DFT results

## ordered Mg0.5Zn0.5O [R3m], V_Mg^0 (site 2 of 2), supercell of 32 atoms
PBE results
total spin magnetic moment of the cell: 1.909 Bohr magnetons
largest single-site spin moment (m_max): 0.364 Bohr magnetons

## sodium titanium oxide (NaTiO2) [R3m], Zr_Ti, 1 in every 7 substituted
PBEsol results
ΔE_sub: -0.03 eV

## cobalt nickel silicide (Co2NiSi6) [P-3m1], In_Si (next to 1 Co and 3 Ni), x_In = 4.17%
PBEsol results
lattice constant a: 3.781 Å
cell length c: 9.354 Å
mean dopant–neighbour distance over the 4 closest atoms: 2.460 Å
ΔV/V (per-atom volumes): 2.176 %

## (100)-oriented ordered Ba0.5Sr0.5Si2 surface [I-4m2], d_slab = 6.7 Å
WC results
remark: doubtful: it includes the strain energy of another functional's geometry
surface formation energy: 0.94 J m-2

## titanium iron antimonide (TiFeSb), (110) thin film, t ≈ 8 Å, outermost Ti atoms replaced with Zn
LDA results
density of states within about 0.2 eV of the Fermi energy: 0.955 states/eV per atom
spin polarization near the Fermi level: -22.66 %
largest single-site spin moment (m_max): 0.726 Bohr magnetons

## 2H-MoTe2
rev-vdW-DF2 results
formation energy: -0.25 eV/atom
measured: MoTe2 (P21/m): formation enthalpy = -84 kJ/mol, or -0.2902 eV/atom (powder, 298.15 K, quoted from O'Hare and Hope)

## HfZrTi2Mo2N6 [Pm]
MACE-MPA-0 (machine-learned potential) results
volume: 10.7 A^3/atom

## ordered Ge0.5Si2.5N4 [I-4], V_Si^0 (site 2 of 2), 28-atom supercell, elemental reference states
r2SCAN results
ΔEf: 10.22 eV

## CaGa2, (10-10) film, about 8 Å thick, with Al for the outermost Ga
LDA results
workfunction: 4.50 eV

## ordered MgGe0.5Sn0.25Si0.25N2 [P1]
PBEsol results
average distance from Sn to its 4 nearest neighbors: 2.052 Å

## ordered In0.5Ga0.5Se [P6_3mc]
LDA results
computed direct gap Eg,dir: 0.377 eV

## ordered In0.5Al0.5P0.75As0.25 [Pmm2], Ge_Al (next to 4 P), 1 in every 8 substituted
r2SCAN results
computed largest spacing between adjacent energy levels near the Fermi level: 1.176 eV
computed HOMO-LUMO energy gap ΔEHL: 0.000 eV

## La-Y compound La3Y, (0001) thin film, with a thickness of about 9 Å
PBEsol results
density of states within about 0.2 eV of the Fermi energy: 2.495 states/eV per atom

## wurtzite AlAs, As_Al^0, supercell of 36 atoms
HSE06@PBE results
computed largest spacing between adjacent energy levels near the Fermi level: 1.052 eV
computed HOMO-LUMO energy gap ΔEHL: 1.052 eV
measured: undoped AlAs (F-43m): band gap = 2.16 eV (approximate)

## Zn2SiO4 [Pbam], (010) surface, 14.0 Å film
MACE-MPA-0 (machine-learned potential) results
surface formation energy: 0.83 J m-2

## fluorite-type PbF2, Na_Pb, 1 in every 8 substituted
HSE06 results
remark: doubtful
total spin magnetic moment of the cell: 0.238 Bohr magnetons
largest single-site spin moment (m_max): 0.014 Bohr magnetons